DFT results

ordered Mg0.5Cd0.25Zn0.25S (space group #160), P at the S position (PS) (next to 3 Mg and 1 Zn), 1-in-16 replacement by DFT-HSE06 => theoretical widest DOS gap near the Fermi level EF 2.040 eV, theoretical electronic gap between occupied and empty levels 0.000 eV, net magnetic moment of the simulation cell (spin only) 1 Bohr magnetons, maximum atom-resolved spin moment 0.329 Bohr magnetons
ordered Hf0.5Zr0.5O2 (space group #115) by DFT-PBE => theoretical widest DOS gap near the Fermi level EF 4.203 eV, theoretical electronic gap between occupied and empty levels 4.203 eV
Mg2ZnO3 (space group #164) by PBE+D3(BJ) => theoretical widest DOS gap near the Fermi level EF 3.160 eV, theoretical electronic gap between occupied and empty levels 3.160 eV
Al3P2As (space group C222) by HSE06@PBE => theoretical widest DOS gap near the Fermi level EF 2.023 eV, theoretical electronic gap between occupied and empty levels 2.023 eV
ordered Ge0.25Si0.75O2 (space group #65) by DFT-HSE06 => theoretical widest DOS gap near the Fermi level EF 5.993 eV, theoretical electronic gap between occupied and empty levels 5.993 eV
Mo3S4Se2, two-dimensional structure by DFT-PBE => theoretical widest DOS gap near the Fermi level EF 1.808 eV, theoretical electronic gap between occupied and empty levels 1.808 eV
In2AlN3 (space group #156), neutral N monovacancy (VN) (site 6 of 6), cell size N_atoms = 48 by DFT-PBE => theoretical widest DOS gap near the Fermi level EF 0.400 eV, theoretical electronic gap between occupied and empty levels 0.000 eV
WS2, neutral W monovacancy (VW) in a sheet, +1.2% in-plane biaxial strain, 36-atom supercell by HSEsol (remark: doubtful) => theoretical widest DOS gap near the Fermi level EF 0.748 eV
ordered Mg0.2Zn0.8O (space group #160), neutral O monovacancy (VO) (site 2 of 5), cell size N_atoms = 30 by HSE06@PBE => theoretical widest DOS gap near the Fermi level EF 1.284 eV, theoretical electronic gap between occupied and empty levels 1.284 eV; vs lab value: Mg0.2Zn0.8O (wurtzite, P63mc): band gap 3.58 eV (film, 300 K, UV-Vis transmittance and reflectance)
ordered Sc0.75Al0.25N (space group #166) by PBE0 => theoretical widest DOS gap near the Fermi level EF 1.929 eV, theoretical electronic gap between occupied and empty levels 1.929 eV
Hg2STe (space group P63mc) by PBE0 => theoretical widest DOS gap near the Fermi level EF 0.635 eV, theoretical electronic gap between occupied and empty levels 0.635 eV
ordered Hf0.25Ti0.25Zr0.5O2 (space group #121) by SCAN => theoretical widest DOS gap near the Fermi level EF 3.848 eV, theoretical electronic gap between occupied and empty levels 3.848 eV